Simulation summary

## bismuth antimonate (BiSbO₄) (space group Cmmm), ε_biax = +1.6% in the (001) plane, all other strains zero
GGA-PBEsol results
remark: without LO-TO splitting
highest optical phonon frequency at Γ: 649 1/cm
observed: unstrained BiSbO4 (C2/c): highest zone-centre phonon 783 cm⁻¹ (powder, Raman)

## iron selenide (FeSe), sheet, biaxial in-plane strain ε = +1.6%
GGA-PBE results
remark: doubtful; without LO-TO splitting
highest optical phonon frequency at Γ: 317 1/cm

## CoCu₃ (space group Cmmm)
SevenNet-l3i5 (machine-learned potential) results
remark: without LO-TO splitting
highest optical phonon frequency at Γ: 302 1/cm

## L12 Ga₃Sc
DFT-LDA results
remark: without LO-TO splitting
highest optical phonon frequency at Γ: 261 1/cm